Sr2TiO4 (Pnma, orthorhombic)
functional: r2SCANh
formation enthalpy: -3.33 eV/atom
expt.: Sr2TiO4 (I4/mmm): formation enthalpy = -2288 kJ/mol (298 K, Kubaschewski's thermochemical tables)

Lu4Os7Ge6 (Im-3m, cubic)
functional: DFT-r2SCAN
formation enthalpy: -0.46 eV/atom

Sr3GaP3 (Cmce, orthorhombic)
functional: r2SCANh
formation enthalpy: -1.20 eV/atom

Na2CO2(C2O4) (C2/m, monoclinic)
functional: DFT-HSE06
formation enthalpy: -1.45 eV/atom

Cs2SnO2F2 (I4/mmm, tetragonal)
functional: r2SCAN+rVV10
formation enthalpy: -2.41 eV/atom

Tl2ZnSnSe4 (I-42m, tetragonal)
functional: r2SCAN+rVV10
formation enthalpy: -0.57 eV/atom

TaMoN (P4/nmm, tetragonal)
functional: r2SCAN+rVV10
formation enthalpy: -0.94 eV/atom

rock-salt BaSe
functional: r2SCAN+rVV10
formation enthalpy: -2.40 eV/atom
expt.: formation enthalpy = -89 kcal/mol (298.15 K)

KPd3Br7 (P2, monoclinic)
functional: r2SCAN+rVV10
formation enthalpy: -0.63 eV/atom

Mn2ThSiF4 (Cm, monoclinic)
functional: r2SCAN+U
formation enthalpy: -2.33 eV/atom

Ba2SrSb2 (P3m1, trigonal)
functional: DFT-r2SCAN
formation enthalpy: -1.26 eV/atom

Th2N2Te (I4/mmm, tetragonal)
functional: optB86b-vdW
formation enthalpy: -1.93 eV/atom

NaNiFeF7 (Imma)
functional: r2SCAN+U
formation enthalpy: -2.39 eV/atom

YCo3Ni2 (P6/mmm, hexagonal)
functional: DFT-r2SCAN
formation enthalpy: -0.15 eV/atom

CoSi2 (Pnma, orthorhombic)
functional: DFT-r2SCAN
formation enthalpy: -0.13 eV/atom
expt.: CoSi2 (Fm-3m): formation enthalpy = -24.6 kcal/mol (298 K)

Ba2Fe3O6Te (Fmm2, orthorhombic)
functional: DFT-r2SCAN
formation enthalpy: -2.07 eV/atom